With PET-OMat-S (machine-learned potential), we obtain for rhombohedral ScBi2FeO6 (space group R3) (biaxially strained by +0.75% in the (0001) plane) (remark: not the ground state) an average volume per atom of 14 Å³ per atom.
Calculations on trigonal Sc2CS (space group P3m1) with GW (G0W0@PBE) yield a calculated Eg of 2.1 eV.
With PBEsol, we obtain for cubic FeCo3 (space group Pm-3m) an a-axis lattice constant of 3.487 Å, a volumetric mass density of 9.109 g/cm³ and a mean NN distance of 2.466 Å.
When unstrained NiAl (Pm-3m) is measured, the volume is 11.96 Å³/atom (diffraction). Calculations on NiAl (space group R-3m) (+1.6% biaxial strain in the (0001) plane) with PET-OMat-S (machine-learned potential) yield an average volume per atom of 13 Å³ per atom.
Calculations on rhombohedral Al4HfZrC5 (space group R3m) with SevenNet-0 (machine-learned potential) yield a formation energy from the elements of -0.4 eV per atom.
Calculations on hexagonal MoSeTe (space group P63mc) with PBE+D3(BJ) yield a bulk modulus K of 53 GPa.
With PBE, we obtain for orthorhombic Sc2PbS4 (space group Pnma) a hole effective mass mh* harmonically averaged over directions of 0.642 m_e.
Calculations on monoclinic ordered Mg0.25Zn0.75S0.25Se0.5Te0.25 (space group Pm) with PBE yield an average volume per atom of 25 Å³ per atom.
With r2SCAN+D3(BJ), we obtain for trigonal W3NbS7Se (space group P3m1) (biaxially strained by +1% in the (0001) plane) an average volume per atom of 19 Å³ per atom.
With SevenNet-l3i5 (machine-learned potential), we obtain for rhombohedral IrCo (space group R-3m) (biaxially strained by -2.4% in the (11-20) plane) an average volume per atom of 12 Å³ per atom.
With PBE, we obtain for Y2AgGa (space group P4/mmm) (at 6 GPa) a mean density of states in a window of roughly ±0.2 eV centred on EF of 0.647 states/eV per atom.
With rev-vdW-DF2, we obtain for rhombohedral NaAlNBr (space group R3m) a calculated Eg of 0.0 eV.
With r2SCAN, we obtain for Ba3CoRuO6 (space group C2/c) a maximum atom-resolved spin moment of 2.650 μB.
With RPBE, we obtain for trigonal ordered Na1.5Li1.5P (space group P3m1) an average volume per atom of 20 Å³ per atom.
With PBEsol, we obtain for monoclinic NaMgBO3 (space group C2/c) (under uniaxial strain of +1% in the [100] direction, other dimensions fixed) a ΔE vs. the undeformed cell of 0.760 meV/atom and a longitudinal stress in uniaxial tension (+) or compression (−) of 2.384 GPa.
Calculations on tetragonal LiMg14SbO16 (space group P4/mmm) (+1.5% biaxial strain in (110), no Poisson relaxation) with PET-OMAD-S (machine-learned potential) yield a ΔE vs. the undeformed cell of 4.929 meV/atom and an average of the two in-plane principal stresses (tension taken as positive) of 5.180 GPa.
Calculations on monoclinic NbPbSi2Ge4 (space group Pm) with SevenNet-l3i5 (machine-learned potential) (remark: without LO-TO splitting) yield a highest optical phonon frequency at Γ of 354 cm-1.
Calculations on orthorhombic K2BaSi4 (space group Ima2) (under uniaxial strain of +0.8% in the [010] direction) with CHGNet 0.3.0 (machine-learned potential) yield an average volume per atom of 30 Å³ per atom.
With MACE-MPA-0 (machine-learned potential), we obtain for monoclinic ZrWSn2Se4S4 (space group C2/m) (biaxially strained by +0.75% in the (100) plane) a ΔE vs. the undeformed cell of 0.625 meV/atom and an average of the two in-plane principal stresses (tension taken as positive) of 0.523 GPa.
Calculations on L12 PtNi3 with revPBE yield a mean density of states in a window of roughly ±0.2 eV centred on EF of 1.634 states/eV per atom, an avg. Fermi velocity vF of 2.538 10⁵ m/s, a spin polarization near the Fermi level of -71.88 % and a maximum atom-resolved spin moment of 0.779 μB.
Calculations on tetragonal TiNiCuZn (space group P4mm) with r2SCAN (remark: doubtful: it includes the strain energy of another functional's geometry) yield a formation energy from the elements of -0.2 eV per atom.
With PBEsol, we obtain for orthorhombic Ru3Ni (space group Pmmm) (biaxially strained by +1% in the (001) plane) a maximum first-shell Ni–neighbour separation r_max of 2.668 Å and a perpendicular strain ε⊥ along the (001) normal of -0.610 %.
Calculations on tetragonal Mn2Fe2PtNi5 (space group P4mm) with PBE yield an a-axis lattice constant of 2.655 Å, a unit-cell edge length c of 17.31 Å, a volumetric mass density of 9.665 g/cm³, a mean NN distance of 2.532 Å, a shortest Pt–X distance (X in the first shell) of 2.655 Å and a maximum first-shell Pt–neighbour separation r_max of 2.667 Å.
Calculations on orthorhombic AgSbPCl (space group Amm2) (at 4.5 GPa) with r2SCAN+rVV10 yield a mean density of states in a window of roughly ±0.2 eV centred on EF of 0.180 states/eV per atom.
With PBE, we obtain for C15 YIr2 (space group Fd-3m) (remark: without LO-TO splitting) a highest optical phonon frequency at Γ of 221 cm-1.
Calculations on monoclinic ordered Mg0.5Zn0.5VF5 (space group C2) with LAK (remark: doubtful: it includes the strain energy of another functional's geometry) yield a formation energy from the elements of -3.4 eV per atom.
With PBEsol, we obtain for orthorhombic LuTaO4 (space group Cmmm) (remark: doubtful) a hole effective mass mh* harmonically averaged over directions of 2.154 m_e.
With PET-OMat-S (machine-learned potential), we obtain for PtIrNi2Si4 (space group Pm) a lowest optical phonon frequency at Γ (imaginary shown as negative) of 89.73 cm-1.
Calculations on tetragonal La2CoSiO6 (space group P4/mmm) with WC yield a magnetization M of 0.2 μB/atom.
With rigid-ion Morse (force field), we obtain for Ba2TiSnO6 (space group P4/mmm) (remark: doubtful) an E − E(Pmm2 ordering) of -3.958 meV/atom.
Calculations on SnGeSi (space group Imm2) (+1% uniaxial strain along [100]) with LAK (remark: doubtful: the gap is so narrow that the bands may be crossed or inverted) yield a calculated direct gap Eg,dir of 0.132 eV.
With EAM (force field), we obtain for TiWCo4 (space group F-43m) (-1% uniaxial strain along [110]) a ΔE vs. the undeformed cell of 0.871 meV/atom and a longitudinal stress in uniaxial tension (+) or compression (−) of -2.170 GPa.